B2 YRh, Ir incorporated on the Rh sublattice, 6.25% Ir doping; PBE (remark: doubtful: the k-mesh, or the interpolation on it, may be too coarse); D(E) averaged from about 0.4 eV below to about 0.4 eV above EF: 0.445 states/eV per atom
diamond-cubic Ge (Fd-3m); Tersoff (force field); mean atomic volume: 23 Å^3/atom; vs observed: volume 22.63 Å³/atom (diffraction)
Mg6S3Te2Se (P31m, #157), (10-10) surface plane, 6.4 Å thin film; LDA; calculated VBM–CBM gap: 2.4 eV
δ-FeSe, Bi incorporated on the Se sublattice, substituted fraction x = 1/16; PBE; D(E) averaged from about 0.4 eV below to about 0.4 eV above EF: 1.138 states/eV per atom; near-EF spin polarization: -45.35 %; cell spin magnetic moment: 37.66 μ_B; maximum spin magnetic moment on a single atom: 2.484 μ_B